First-principles data

Formula & Space group & Case & Theory & Result & observed \\
\hline
TiSn3Te8 & P2/m & - & rVV10 & mass density 6.109 g/cm³; mean nearest-neighbour distance 2.970 angstrom; length of lattice vector a 6.050 angstrom; cell parameter along the b axis 4.223 angstrom; c-axis length 15.18 angstrom; interaxial angle β in the conventional cell 93.16 degrees & - \\
NaSe & P-1 & - & GGA-PBEsol & mass density 3.119 g/cm³; mean nearest-neighbour distance 2.686 angstrom; length of lattice vector a 4.870 angstrom; cell parameter along the b axis 4.974 angstrom; c-axis length 5.428 angstrom; average Na-site bond length (5 nearest neighbors) 2.951 angstrom & NaSe (Li2O2 type, P63/mmc): density = 3.35 g/cm³ \\
TaCo2Ga & Fm-3m & -2.4% biaxial strain in the (001) plane & r²SCAN & mass density 12.08 g/cm³; mean nearest-neighbour distance 2.545 angstrom; minimum distance from Ta to its nearest neighbors 2.545 angstrom; longest Ta–neighbour distance in the first coordination sphere 2.545 angstrom; ε⊥ (normal to the (001) plane) 2.947 % & - \\
rhombohedral cadmium metastannate (CdSnO3) & R3c & - & r²SCAN & mass density 7.481 g/cm³; mean nearest-neighbour distance 2.081 angstrom; length of lattice vector a 5.531 angstrom; c-axis length 14.03 angstrom; mean Cd–neighbor distance (3 nearest neighbors) 2.210 angstrom & CdSnO3 (perovskite type, Pnma): density = 7.615 g/cm³ (X-ray cell volume) \\
Fr2TlInI6 & Fm-3m & - & r²SCAN & mass density 5.215 g/cm³; mean nearest-neighbour distance 3.266 angstrom; length of lattice vector a 12.48 angstrom; mean first-shell distance at the I site 2.931 angstrom & - \\
tetragonal RbZnP (rubidium zinc phosphide) & P4/nmm & - & r²SCAN & mass density 4.136 g/cm³; mean nearest-neighbour distance 2.788 angstrom; length of lattice vector a 4.233 angstrom; c-axis length 8.148 angstrom; average Rb-site bond length (13 nearest neighbors) 3.616 angstrom & - \\
cubic Ca3AlO (calcium aluminum oxide) & Pm-3m & - & r²SCAN & mass density 2.401 g/cm³; mean nearest-neighbour distance 2.617 angstrom; length of lattice vector a 4.833 angstrom; average Al-site bond length (12 nearest neighbors) 3.417 angstrom & - \\
cubic Y-Cu-Au compound Y2CuAu & Fm-3m & - & r²SCAN & mass density 8.257 g/cm³; mean nearest-neighbour distance 3.059 angstrom; length of lattice vector a 7.065 angstrom; average Au-site bond length (8 nearest neighbors) 3.059 angstrom & - \\
cubic calcium telluride (CaTe) & F-43m & 1.5 GPa & r²SCAN & mass density 3.301 g/cm³; mean nearest-neighbour distance 3.014 angstrom; shortest Ca–X distance (X any atom) 3.014 angstrom & CaTe (B1, Fm-3m) at ambient pressure: density = 4.33 g/cm³ \\
tetragonal Ti-Ta-Co compound Ti4TaCo3 & P4/mmm & - & r²SCAN & mass density 8.135 g/cm³; mean nearest-neighbour distance 2.594 angstrom; length of lattice vector a 2.995 angstrom; c-axis length 12.50 angstrom; average Ta-site bond length (8 nearest neighbors) 2.848 angstrom & - \\
tetragonal Rh2Ni4In2BC & I4/mmm & - & r²SCAN & mass density 9.340 g/cm³; mean nearest-neighbour distance 2.105 angstrom; length of lattice vector a 5.510 angstrom; c-axis length 8.116 angstrom; average Rh-site bond length (2 nearest neighbors) 2.029 angstrom & - \\
Y5Mg & P-6m2 & - & r²SCAN & mass density 4.029 g/cm³; mean nearest-neighbour distance 3.483 angstrom; length of lattice vector a 3.639 angstrom; c-axis length 16.85 angstrom; average Y-site bond length (12 nearest neighbors) 3.582 angstrom & - \\
monoclinic CdHgZnSe3 (cadmium mercury zinc selenide) & Cc & - & r²SCAN & mass density 6.345 g/cm³; mean nearest-neighbour distance 2.524 angstrom; length of lattice vector a 7.350 angstrom; cell parameter along the b axis 12.69 angstrom; c-axis length 7.356 angstrom; interaxial angle β in the conventional cell 110.2 degrees & - \\
trigonal Hf-Ta-Al compound Hf3TaAl2 & P-3m1 & - & r²SCAN & mass density 11.25 g/cm³; mean nearest-neighbour distance 2.805 angstrom; mean Ta–neighbor distance (14 nearest neighbors) 3.066 angstrom & - \\
SrSnHgO2Br2 & Cm & - & r²SCAN & mass density 6.140 g/cm³; mean nearest-neighbour distance 2.445 angstrom; length of lattice vector a 11.91 angstrom; cell parameter along the b axis 3.966 angstrom; c-axis length 8.198 angstrom; interaxial angle β in the conventional cell 123.2 degrees & - \\
rhombohedral AlSiSe & R-3m & - & rev-vdW-DF2 & mass density 3.133 g/cm³; mean nearest-neighbour distance 2.421 angstrom; length of lattice vector a 3.821 angstrom; c-axis length 33.72 angstrom; average Se-site bond length (3 nearest neighbors) 2.475 angstrom & - \\
monoclinic Al2B4As5P & Cm & - & HSE & mass density 4.321 g/cm³; mean nearest-neighbour distance 2.103 angstrom; length of lattice vector a 18.88 angstrom; cell parameter along the b axis 3.534 angstrom; c-axis length 6.123 angstrom; interaxial angle β in the conventional cell 108.9 degrees & - \\
tetragonal BaCd3Te4 (barium cadmium telluride) & P4/mmm & - & r²SCAN & mass density 6.231 g/cm³; mean nearest-neighbour distance 2.976 angstrom; length of lattice vector a 4.612 angstrom; c-axis length 12.34 angstrom; average Cd-site bond length (6 nearest neighbors) 3.174 angstrom & - \\
hexagonal ScTiN (scandium titanium nitride) & P-6m2 & - & r²SCAN & mass density 4.252 g/cm³; mean nearest-neighbour distance 2.303 angstrom; length of lattice vector a 3.062 angstrom; c-axis length 10.28 angstrom; mean first-shell distance at the Ti site 2.809 angstrom & - \\
orthorhombic Cs4Mg2Zn2As3P & Fmm2 & - & GGA-PBEsol & mass density 4.735 g/cm³; mean nearest-neighbour distance 2.899 angstrom; length of lattice vector a 8.834 angstrom; cell parameter along the b axis 8.845 angstrom; average Zn-site bond length (4 nearest neighbors) 2.637 angstrom & - \\
tetragonal lead indium tantalate (Pb2InTaO6) & P4/mmm & - & HSE & mass density 9.700 g/cm³; mean nearest-neighbour distance 2.151 angstrom; length of lattice vector a 4.081 angstrom; c-axis length 8.286 angstrom; average In-site bond length (6 nearest neighbors) 2.094 angstrom & - \\
orthorhombic TiNbCSi & Pmm2 & - & r²SCAN & mass density 5.362 g/cm³; mean nearest-neighbour distance 2.274 angstrom; length of lattice vector a 3.044 angstrom; cell parameter along the b axis 5.752 angstrom; c-axis length 6.399 angstrom; mean first-shell distance at the Nb site 2.241 angstrom & - \\
orthorhombic PbCdSe2 (lead cadmium selenide) & Pmc21 & - & r²SCAN & mass density 5.994 g/cm³; mean nearest-neighbour distance 2.703 angstrom; length of lattice vector a 4.340 angstrom; cell parameter along the b axis 9.216 angstrom; c-axis length 6.615 angstrom; average Pb-site bond length (4 nearest neighbors) 3.004 angstrom & - \\
rhombohedral TaNbTi2C3 (tantalum niobium titanium carbide) & R3m & - & r²SCAN & mass density 8.053 g/cm³; mean nearest-neighbour distance 2.137 angstrom; length of lattice vector a 3.110 angstrom; c-axis length 29.96 angstrom; mean first-shell distance at the Ti site 2.157 angstrom & - \\
hexagonal Sr3BPO3 & P63/mmc & - & r²SCAN & mass density 3.833 g/cm³; mean nearest-neighbour distance 2.047 angstrom; length of lattice vector a 5.262 angstrom; c-axis length 12.74 angstrom; mean first-shell distance at the Sr site 2.579 angstrom & a = 5.259, c = 12.706 Å (diffraction) \\
rhombohedral In3AlP4 (indium aluminum phosphide) & R3m & - & HSE & mass density 4.226 g/cm³; mean nearest-neighbour distance 2.479 angstrom; length of lattice vector a 4.096 angstrom; c-axis length 40.19 angstrom; average P-site bond length (4 nearest neighbors) 2.510 angstrom & - \\
tetragonal Al-La-Y compound AlLa3Y2 & P4/mmm & - & GGA-PBEsol & mass density 5.560 g/cm³; mean nearest-neighbour distance 3.377 angstrom; length of lattice vector a 3.672 angstrom; c-axis length 13.77 angstrom; average Al-site bond length (12 nearest neighbors) 3.365 angstrom & - \\
triclinic HgIn2SeTe3 & P1 & - & HSE & mass density 6.108 g/cm³; mean nearest-neighbour distance 2.716 angstrom; length of lattice vector a 6.266 angstrom; cell parameter along the b axis 6.277 angstrom; c-axis length 7.558 angstrom; average In-site bond length (4 nearest neighbors) 2.762 angstrom & - \\
monoclinic Ba6Co2NiGe3 (barium cobalt nickel germanide) & Cm & - & GGA-PBEsol & mass density 5.005 g/cm³; mean nearest-neighbour distance 2.823 angstrom; length of lattice vector a 7.318 angstrom; cell parameter along the b axis 12.68 angstrom; c-axis length 9.056 angstrom; interaxial angle β in the conventional cell 105.8 degrees & - \\
Ti3VCN3 & P4mm & - & r²SCAN & mass density 5.483 g/cm³; mean nearest-neighbour distance 2.071 angstrom; length of lattice vector a 2.987 angstrom; c-axis length 8.440 angstrom; average V-site bond length (6 nearest neighbors) 2.106 angstrom & - \\
monoclinic PbSi3 (lead silicide) & C2/m & - & r²SCAN & mass density 4.972 g/cm³; mean nearest-neighbour distance 2.426 angstrom; length of lattice vector a 13.59 angstrom; cell parameter along the b axis 4.093 angstrom; c-axis length 7.091 angstrom; interaxial angle β in the conventional cell 99.29 degrees & - \\
tetragonal Ti-Mo-Ga compound Ti2MoGa & P4/mmm & - & r²SCAN & mass density 6.881 g/cm³; mean nearest-neighbour distance 2.726 angstrom; length of lattice vector a 3.251 angstrom; c-axis length 5.967 angstrom; average Ga-site bond length (14 nearest neighbors) 2.939 angstrom & - \\